Calculated properties

Within DFT (r2SCAN), Ge4Ti5 (space group P2_1/c) (spin polarization neglected) is found to have a calculated band gap of 0.00 eV. Within r2SCAN+rVV10, Cu2MgSnSe4 (space group I-4) is found to have a formation energy of -0.60 eV per atom. C3Ta2V (space group C2/m) was studied in DFT (r2SCAN), where its bulk modulus equals 296 GPa. Within hybrid DFT (HSE06), Hf3ZrO8 (space group P-1) is found to have a volume of 11.6 Å³ per atom. O4RuZn (space group Cmmm) was studied in DFT (r2SCAN), where its density equals 6.04 g/cm³, its cohesive energy equals 4.28 eV/atom and its states at Fermi level equals 0.137 per eV per atom. Within the study of doping limits (r2SCAN, against HSE06's band edges), Cd4HgSe5 (space group R3m) is found to have a n-type doping limit below the conduction-band bottom of -0.64 eV and a p-type doping limit above the valence-band top of 0.00 eV. Within DFT-PBEsol, MnPd72Si23 (space group P1) (remark: the magnetic order is undecided) is found to have a net magnetic moment of 0.05 μB per atom. AgHg2BSe4 (space group I-4) was studied in DFT (r2SCAN), where its formation energy equals -0.18 eV per atom. Within G₀W₀@r2SCAN, brownmillerite barium indate is found to have a calculated band gap by G0W0 of 2.58 eV. When it is measured, the optical gap is 2.94 eV (at an unstated temperature, by diffuse reflectance spectroscopy, on a polycrystal). A neutral oxygen vacancy in Nb2O7Th (space group C2/m) was studied in DFT (r2SCAN), where its change of the net moment by a vacancy equals 0.00 μB. A (100) slab of Ge12Ni19 (space group C2) (spin polarization neglected) was studied in DFT (r2SCAN), where its surface energy equals 1.48 J/m². La6Ir3Ag (space group Cm) was studied in DFT (r2SCAN), where its volume equals 29.0 Å³ per atom.